Computed values

1. lutetium oxyselenide (11-20) (P6₃/mmc), thickness t = 3.7 Å: r²SCAN+D3(BJ) EA 3.05 eV
2. Ta2Mo2C3 (P-1), neutral Ta vacancy, 28-atom cell, from the pure elements: PBEsol defect formation enthalpy ΔH_f 3.82 eV
3. Ag2CuIn4 (C2/m), (001) surface, 10.8 Å film: PET-MAD-S 1.6 (machine-learned potential) surface energy per unit area 0.71 J m⁻²
4. HfTaMn₂ (Fm-3m): PBEsol mean density of states in a window of roughly ±0.4 eV centred on E_F 0.843 states/eV per atom, spin polarisation in the vicinity of the Fermi level -17.83 %, maximum site-projected spin moment 0.300 μB
5. AgCrTe₂ (11-20) (R-3m), thickness t = 7.9 Å: HSE06 maximum site-projected spin moment 3.627 μB
6. Pt₃In (0001) (P6₃/mmc), thickness t = 6.9 Å: r²SCAN+rVV10 (remark: doubtful) mean density of states in a window of roughly ±0.2 eV centred on E_F 0.986 states/eV per atom
7. Pd₆SnTe₂ (10-10) (P-62m), thickness t = 6.4 Å: PBEsol surface energy per unit area 0.88 J m⁻²
8. BaCu3InS4 (Ama2), Al substituting for In, 1 in 4: HSE06 calculated largest gap near E_F 2.176 eV, calculated energy gap between occupied and unoccupied states 2.176 eV [experimental value: undoped BaCu3InS4 (Ama2): band gap = 2.02 eV (UV-vis diffuse reflectance)]
9. ScZr₉In₂ (P4/mmm), neutral V_Zr center (site 3 of 4), periodic cell with 24 atoms: r²SCAN mean density of states in a window of roughly ±0.4 eV centred on E_F 1.043 states/eV per atom
10. VTaGe (P-62m): r²SCAN density ρ 10.96 g cm⁻³, average nearest-neighbour interatomic distance 2.558 Å, cell parameter a 6.792 Å, c-axis length 3.466 Å, average bond length from V to its 12 closest atoms 2.810 Å
11. KLiCu2Cl4 (I222), (001) surface, 16.0 Å film: rev-vdW-DF2 (remark: doubtful: it includes the strain energy of another functional's geometry) surface energy per unit area 0.19 J m⁻²
12. MnFe₄PtNi₂ (010) (Cm), thickness t = 5.4 Å: LDA (remark: doubtful: it includes the strain energy of another functional's geometry) surface energy per unit area 2.95 J m⁻²
13. Au₃Ag₅ (100) (I-4m2), thickness t = 10.2 Å: EAM (force field) surface energy per unit area 1.02 J m⁻²
14. W3MoN4 (Pmn21): r²SCAN cell parameter a 5.749 Å, b-axis lattice constant 5.718 Å, c-axis length 4.945 Å
15. AuCuIn₂Sn₄ (P3m1): HISS mean density of states in a window of roughly ±0.4 eV centred on E_F 0.394 states/eV per atom
16. Tl₄Br₃At (Cmmm), Hg_Tl center (next to 2 At and 4 Br), site fraction 1/16: optB88-vdW (remark: doubtful) total spin magnetic moment of the cell 0.335 μB, maximum site-projected spin moment 0.098 μB
17. TaNb₂WS₈ (Pmm2): r²SCAN+D3(BJ) mean density of states in a window of roughly ±0.4 eV centred on E_F 0.500 states/eV per atom
18. β-Nb2C (P-31m), La substituting for Nb, 1 in 18: PBEsol energy of substitution 3.45 eV
19. YScIn2N4 (C2/m), neutral Cu interstitial, 32-atom cell, from the pure elements: PET-OMAD-S (machine-learned potential) defect formation enthalpy ΔH_f 3.86 eV
20. BaFeO₆I (P312): PBEsol (remark: not the ground state) compression modulus 90 GPa
21. MgIn₂Ga (110) (I-4m2), thickness t = 8.8 Å: r²SCAN+D4 mean density of states in a window of roughly ±0.2 eV centred on E_F 0.435 states/eV per atom
22. LaPdAuSn2 (P-1): r²SCAN cell parameter a 4.663 Å, b-axis lattice constant 4.683 Å, c-axis length 10.74 Å
23. manganese monoboride (Cmcm), C_B center, C doping level: 8.33%: PBEsol mean density of states in a window of roughly ±0.4 eV centred on E_F 0.647 states/eV per atom, spin polarisation in the vicinity of the Fermi level 19.90 %, total spin magnetic moment of the cell 19.5 μB, maximum site-projected spin moment 1.687 μB
24. Sc₃RuPt₂, (10-10)-oriented film, ~12 Å thick ({211} of the parent cubic lattice): PBEsol calculated electronic band gap 0.00 eV
25. ScAgSn (P6₃mc), Sb_Sn center, site fraction 1/12: r²SCAN cell parameter a 4.597 Å, c-axis length 7.047 Å, average of the 10 shortest interatomic distances from the doping site 3.042 Å, per-atom volume change ΔV/V_0 -0.034 %
26. Sr₃YIr₈ (Cm), neutral V_Ir center (site 3 of 4), periodic cell with 36 atoms: PBEsol mean density of states in a window of roughly ±0.4 eV centred on E_F 0.812 states/eV per atom
27. ordered Sr₀.₈Ca₀.₂S (I4/mmm), neutral Hᵢ center, periodic cell with 30 atoms: DSH (remark: doubtful) calculated largest gap near E_F 2.417 eV
28. ordered AlP₀.₄Sb₀.₆ (Imm2), neutral Sb_Al center (next to 4 Sb), periodic cell with 30 atoms: r²SCAN average displacement of first-nearest-neighbor atoms away from the defect site 0.230 Å, max. displacement of host atoms 0.365 Å
29. OsRuP₄ (110) (P2/m), thickness t = 5.0 Å: HSE06 calculated smallest valence-to-conduction band gap at the same k-point 0.922 eV
30. La₂Cu₃Al (10-10) (P6₃/mmc), thickness t = 9.6 Å: vdW-DF3-opt1 (remark: doubtful: it includes the strain energy of another functional's geometry) surface energy per unit area 1.16 J m⁻²
31. TiVRuSi₂ (Pmc2₁): PET-OMat-S (machine-learned potential) (remark: doubtful: the cell and its end members may not have kept one structure) Ti₂RuSi₂–V₂RuSi₂ mixing energy (P4/mbm endmembers as reference) -0.576 meV atom⁻¹
32. RuNbO₄ (001) (P-42₁m), thickness t = 11.5 Å: PBEsol surface energy per unit area 1.93 J m⁻²